Simulation summary

YRu2Ga2C in P4/mmm, no. 123 by PET-OMat-S (machine-learned potential) -> shear modulus (Hill average) 90.90 GPa, Young's modulus (Hill average) 228.4 GPa, elastic constant C11 343.5 GPa, elastic constant C12 101.1 GPa, elastic constant C13 82.09 GPa, elastic constant C33 223.3 GPa
KNa2As in Pmmn, no. 59 by HSE03 -> shear modulus (Hill average) 10.11 GPa, Young's modulus (Hill average) 25.04 GPa, highest zone-centre vibration of the computed cell 217.6 cm⁻¹, Poisson's ratio (Hill average) 0.239, longitudinal speed of sound in a polycrystal 3.652 km/s, transverse speed of sound in a polycrystal 2.139 km/s
Pb2Sn2TeSSe2 in Pm, no. 6 by PBEsol -> shear modulus (Hill average) 21.06 GPa, Young's modulus (Hill average) 53.59 GPa, highest zone-centre vibration of the computed cell 177.9 cm⁻¹, energy of mixing from PbSnSSe and PbSnTeSe in the P21/m structure 21.43 meV/atom, Poisson's ratio (Hill average) 0.272, longitudinal speed of sound in a polycrystal 3.068 km/s
Sc4HfTiIn6 in I4/mmm by MACE-MPA-0 (machine-learned potential) -> shear modulus (Hill average) 42.90 GPa, Young's modulus (Hill average) 108.2 GPa, highest zone-centre vibration of the computed cell 214.7 cm⁻¹, energy of mixing from Sc2HfIn3 and Sc2TiIn3 in the P4/mmm structure 2.003 meV/atom, Poisson's ratio (Hill average) 0.262, longitudinal speed of sound in a polycrystal 4.369 km/s
MgSO4 in Cmcm, no. 63 by PBEsol -> shear modulus (Hill average) 52.08 GPa, Young's modulus (Hill average) 126.3 GPa, highest zone-centre vibration of the computed cell 1224 cm⁻¹, Poisson's ratio (Hill average) 0.213, longitudinal speed of sound in a polycrystal 6.879 km/s, transverse speed of sound in a polycrystal 4.155 km/s
Nb8Cu3Ag in I4mm by PET-OMAD-S (machine-learned potential) -> shear modulus (Hill average) 36.95 GPa, Young's modulus (Hill average) 102.7 GPa, highest zone-centre vibration of the computed cell 224.0 cm⁻¹, energy of mixing from Nb2Cu and Nb2Ag in the P4/nmm structure 13.09 meV/atom, Poisson's ratio (Hill average) 0.389, longitudinal speed of sound in a polycrystal 4.769 km/s
Ba in Im-3m, no. 229 by PET-OMAD-S (machine-learned potential) -> shear modulus (Hill average) 5.21 GPa, Young's modulus (Hill average) 12.42 GPa, elastic constant C11 12.89 GPa, elastic constant C12 3.67 GPa, elastic constant C44 5.65 GPa, Poisson's ratio (Hill average) 0.193 [expt.: shear modulus 4.8 GPa, Young's modulus 12.4 GPa (bcc), C11 12.6 GPa (single crystal), C12 8 GPa (single crystal), C44 9.5 GPa (300 K, inelastic neutron scattering), Poisson's ratio 0.28 (A2, 298 K)]
Ti2PtAu in Cmmm, no. 65 by MACE-MPA-0 (machine-learned potential) -> shear modulus (Hill average) 48.65 GPa, Young's modulus (Hill average) 133.1 GPa, Poisson's ratio (Hill average) 0.368, longitudinal speed of sound in a polycrystal 4.320 km/s, transverse speed of sound in a polycrystal 1.973 km/s, elastic Debye temperature 261.7 K